## monoclinic Li<sub>2</sub>Hf<sub>3</sub>O<sub>7</sub> (#4)
HSE06 results
cell volume per atom: 11.6 Å3/atom

## orthorhombic Ge<sub>2</sub>SiO<sub>6</sub> (#43)
PBE results
cell volume per atom: 16.2 Å3/atom

## trigonal Li<sub>2</sub>HfN<sub>2</sub> (#164)
r2SCAN+rVV10 results
cell volume per atom: 9.8 Å3/atom

## B2PrRu3 (P6/mmm)
r2SCAN results
cell volume per atom: 13.5 Å3/atom
experimental value: volume = 13.38 Å³/atom (diffraction)

## tetragonal BaLu<sub>2</sub>ZnO<sub>5</sub> (#99)
r2SCANh results
cell volume per atom: 14.2 Å3/atom

## cubic V<sub>5</sub>Co<sub>4</sub>Ge<sub>4</sub> (#215)
r2SCAN results
cell volume per atom: 13.4 Å3/atom

## La2CuRuO6 (P-1)
r2SCAN results
cell volume per atom: 12.5 Å3/atom

## BaCrF4 (I4/mcm)
PBE results
cell volume per atom: 17.5 Å3/atom

## tetragonal Ni<sub>7</sub>Be<sub>3</sub>Zn<sub>2</sub> (#123)
r2SCAN results
cell volume per atom: 9.9 Å3/atom

## tetragonal LaAsTe (#139)
PBE results
cell volume per atom: 28.5 Å3/atom
experimental value: LaAsTe (Pnma): volume = 28.05 Å³/atom (153 K, diffraction)

## tetragonal TaON (#109)
r2SCAN results
cell volume per atom: 13.1 Å3/atom
experimental value: TaON (P21/c): volume = 10.66 Å³/atom (diffraction)

## rhombohedral Tl<sub>4</sub>NdTe<sub>5</sub> (#166)
r2SCAN results
cell volume per atom: 34.8 Å3/atom

## rhombohedral PaO<sub>3</sub> (#166)
r2SCAN results
cell volume per atom: 10.3 Å3/atom

## rhombohedral CsLaS<sub>2</sub> (#166)
PBE results
cell volume per atom: 33.1 Å3/atom

## NiMnTc2O6 (R3)
r2SCAN results
cell volume per atom: 10.8 Å3/atom

## tetragonal RbOH (#99)
r2SCAN+rVV10 results
cell volume per atom: 14.7 Å3/atom

## orthorhombic KNbSe<sub>3</sub> (#36)
r2SCAN+rVV10 results
cell volume per atom: 27.2 Å3/atom

## rhombohedral K<sub>2</sub>Sn(NH<sub>2</sub>)<sub>6</sub> (#148)
r2SCAN results
cell volume per atom: 11.0 Å3/atom

## tetragonal KSm<sub>2</sub>AuO<sub>5</sub> (#127), spin-restricted
PBE results
cell volume per atom: 15.1 Å3/atom

## tetragonal Sr<sub>3</sub>Fe<sub>2</sub>O<sub>5</sub>Br<sub>2</sub> (#139)
PBE results
cell volume per atom: 18.3 Å3/atom
experimental value: volume = 16.56 Å³/atom (diffraction)

## tetragonal YThW<sub>2</sub>N<sub>6</sub> (#121)
r2SCAN results
cell volume per atom: 12.1 Å3/atom

## ZrCuGe2 (P4/nmm)
r2SCAN results
cell volume per atom: 16.5 Å3/atom

## tetragonal Co<sub>2</sub>PdPt (#123)
r2SCAN results
cell volume per atom: 13.3 Å3/atom

## NaYSi2O4(OH)4 (P1)
HSE06 results
cell volume per atom: 9.5 Å3/atom